{"compound": "Fe2Co2Al3Si", "space_group": "P4mm, no. 99", "system": "superlattice with 2/2 periodicity", "method": "DFT (LDA)", "density of states within about 0.4 eV of the Fermi level [states/eV per atom]": 0.671, "spin polarisation near the Fermi level [%]": -9.01, "largest spin moment on one atom [μB]": 0.215}
{"compound": "L21 NbCo2Ga", "method": "DFT (PBEsol)", "lattice constant a [Å]": 5.878, "density [g/cm³]": 9.172, "mean distance to the nearest neighbour [Å]": 2.545, "mean distance from Ga to its 8 nearest neighbours [Å]": 2.545, "measured": "a = 5.95 Å"}
{"compound": "CoRhIn4", "space_group": "Pmmm, no. 47", "system": "superlattice with 2/2 periodicity", "method": "DFT (r2SCAN)", "density of states within about 0.4 eV of the Fermi level [states/eV per atom]": 0.553}
{"compound": "Os8AlGa", "space_group": "P4/n, no. 85", "system": "superlattice with 2/2 periodicity", "method": "optB86b-vdW", "remark": "doubtful: it includes the strain energy of another functional's geometry", "formation energy [eV/atom]": 0.15}
{"compound": "Ga2S2Te", "space_group": "I4_1md, no. 109", "method": "hybrid DFT (HSE06)", "median energy of the optical transitions [eV]": 6.427}
{"compound": "Tl2Ag2SeS", "space_group": "P4mm, no. 99", "system": "superlattice with 1/1 periodicity", "method": "hybrid DFT (HSE06)", "median energy of the optical transitions [eV]": 4.099}
{"compound": "Zn4S2SeTe", "space_group": "P-4m2", "method": "DFT (PBEsol)", "mean electron effective mass [m_e]": 0.12}
{"compound": "Mg2YLuAu4Zn4", "space_group": "P2/c", "system": "2 + 2 superlattice", "method": "SevenNet-l3i5 (machine-learned potential)", "volume [Å³/atom]": 19.5}